First-principles data

r2SCAN+SOC gives TaTiSi₂ (010) [Pmc2₁] (film thickness 10.0 Å) an electron work function of 4.22 eV.
PBEsol gives monoclinic hafnium oxide [P2₁/c] a cell volume per atom of 11.3 Å³/atom. As measured, it has a volume of 11.53 Å³/atom (diffraction).
PBE predicts that substitutional B (B_C) in BC8 carbon (on 1 of 32 sublattice sites) (remark: doubtful: it includes the strain energy of another functional's geometry) has a ΔE_sub of 1.34 eV.
PBE gives a neutral vacancy on the N sublattice (V_N) in TiNbCN [P4/mmm] (cell size N_atoms = 32) a D(E) averaged from about 0.4 eV below to about 0.4 eV above E_F of 0.400 states/eV per atom.
PBEsol gives a neutral N interstitial defect (Nᵢ) in PtNiAl₃ [Cm] (30-atom simulation cell, -0.5% equibiaxial strain parallel to (112̄0)) a greatest distance moved by any host atom of 0.299 Å.
PBE gives the (11-20) surface of GaAlN2 [P3m1] (9.5 Å film) an E_surf of 1.89 J/m2.
PBE gives a slab cut parallel to the (001) plane of lithium bromide (LiBr) (around 14 angstroms thick, outermost lithium swapped out for sodium) an electron affinity of 0.78 eV.
PBE predicts that the (11-20) surface of Pb3C2Ge [P3m1] (8.0 Å film) has an average distance from each atom to its closest neighbor of 2.324 Å, a slab thickness d between the centres of the outermost atoms of 6.673 Å and a shortest nearest-neighbor distance of 2.229 Å.